Simulation summary

When tetragonal manganese cobalt gallium silicide (Mn4Co2GaSi) [P-4m2, #115] (under biaxial strain of +2.4% in the (001) plane) is calculated with DFT-PBEsol (remark: doubtful), the volume per atom is 11.2 Å^3/atom.
When orthorhombic Si3O4 [Pbam, #55] is calculated with DFT-r2SCAN, the volume per atom is 10.0 Å^3/atom.
We ran PET-OMat-S (machine-learned potential) on tetragonal Hf8NiCo3 intermetallic [P4/mmm, #123] (under biaxial strain of +0.75% in the (001) plane) and found that its volume per atom is 17.9 Å^3/atom.
We ran DFT-PBEsol on monoclinic lead cadmium tin sulfide (Pb4CdSnS6) [P2/m, #10] and found that its volume per atom is 24.3 Å^3/atom.
We ran DFT-PBEsol on orthorhombic In4SiS3 [Cmmm, #65] and found that its volume per atom is 21.4 Å^3/atom.
We ran PET-OMAD-S (machine-learned potential) on monoclinic AlAsS2 [P2/c, #13] and found that its volume per atom is 19.1 Å^3/atom.
When rhombohedral lutetium(III) sulfide (Lu2S3) [R-3m, #166] is calculated with r²SCAN+D3(BJ), the volume per atom is 25.0 Å^3/atom.
We ran DFT-PBEsol on PdGa5 [I4/mcm] and found that its volume per atom is 17.0 Å^3/atom. Experimentally, it has a volume of 17.33 Å³/atom (diffraction).
When monoclinic Te2SeSO8 [Cm, #8] (uniaxially strained by -1.6% along [100]) is calculated with DFT-PBEsol, the volume per atom is 14.8 Å^3/atom.
When hexagonal tungsten gallium carbide (W3GaC2) [P6_3/mmc, #194] (at p = 4 GPa) is calculated with CHGNet 0.3.0 (machine-learned potential), the volume per atom is 12.3 Å^3/atom.
We ran rev-vdW-DF2 on rhombohedral Mn2Cl2BrI [R3m, #160] (uniaxially strained by -0.5% along [0001]) and found that its volume per atom is 25.9 Å^3/atom.
We ran DFT-r2SCAN on K6Bi2SC4O16 [Fd-3] and found that its volume per atom is 16.1 Å^3/atom.
We ran DFT-r2SCAN on monoclinic MgCu2SiSSe3 [Cm, #8] (ordering with Cm symmetry, 50% of pairs unlike) and found that its volume per atom is 21.1 Å^3/atom.
We ran PET-MAD-S 1.6 (machine-learned potential) on tetragonal barium chromate (BaCrO4) [I4_1/a, #88] and found that its volume per atom is 15.6 Å^3/atom. Experiment gives BaCrO4 (Pnma) a volume of 15.38 Å³/atom (diffraction).
When Ruddlesden-Popper Ca3Ti2O7 (under biaxial strain of -0.75% in the (001) plane) is calculated with DFT-r2SCAN, the volume per atom is 11.9 Å^3/atom.
We ran DFT-r2SCAN on monoclinic FeCoPd4Ni5 intermetallic [Cm, #8] (under biaxial strain of -1.5% in the (001) plane) and found that its volume per atom is 12.3 Å^3/atom.
When rhombohedral lanthanum indium sulfide (LaInS2) [R-3m, #166] (under biaxial strain of +1.5% in the (0001) plane) is calculated with PET-OMat-S (machine-learned potential), the volume per atom is 29.7 Å^3/atom.
We ran DFT-r2SCAN on rhombohedral strontium indium tin oxide (SrIn2SnO6) [R-3, #148] (under biaxial strain of -0.5% in the (0001) plane) and found that its volume per atom is 15.6 Å^3/atom.
When Fe5Pt4Co [Pmmm] is calculated with DFT-PBEsol, the volume per atom is 12.9 Å^3/atom.
We ran PET-OMat-S (machine-learned potential) on hexagonal epsilon-niobium mononitride and found that its volume per atom is 11.1 Å^3/atom. When NbN (Fm-3m) is measured, the volume is 10.57 Å³/atom (diffraction).
When WMoTe4 [Amm2] is calculated with r²SCAN+rVV10, the volume per atom is 26.4 Å^3/atom.
We ran HSE06+D3 on trigonal hafnium tungstate (HfW2O8) [P-3m1, #164] and found that its volume per atom is 16.7 Å^3/atom.
When ZrCd2 [I41/amd] is calculated with DFT-PBEsol, the volume per atom is 20.6 Å^3/atom.
We ran DFT-PBEsol on triclinic Fe4Co4SiGe3 [P-1, #2] and found that its volume per atom is 11.2 Å^3/atom.
We ran SCAN+rVV10 on cubic barium iridium zinc oxide (Ba2IrZnO6) [Fm-3m, #225] and found that its volume per atom is 13.1 Å^3/atom.
We ran MS2 on Mg5TeSe4 [Immm] and found that its volume per atom is 21.4 Å^3/atom.
We ran DFT-r2SCAN on MgNi2O5 [Cmcm] (spins alternating (110) planes) and found that its volume per atom is 12.7 Å^3/atom.
We ran mBEEF on Sr2MgH6 [P-3m1] (-1% uniaxial strain along [11-20]) and found that its volume per atom is 12.5 Å^3/atom.
When orthorhombic MgCd3Nb4Bi4 intermetallic [Amm2, #38] is calculated with PET-OMat-S (machine-learned potential), the volume per atom is 23.8 Å^3/atom.
We ran DFT-HSE06 on tetragonal silver copper aluminum sulfide (AgCuAl2S4) [I-42m, #121] (under biaxial strain of +0.5% in the (001) plane) and found that its volume per atom is 19.9 Å^3/atom.
When tetragonal V5Cr3 intermetallic [P4/mmm, #123] is calculated with DFT-PBEsol, the volume per atom is 12.2 Å^3/atom.
We ran PET-OMat-S (machine-learned potential) on rhombohedral LiAg2MoO3F3 [R3, #146] and found that its volume per atom is 13.8 Å^3/atom.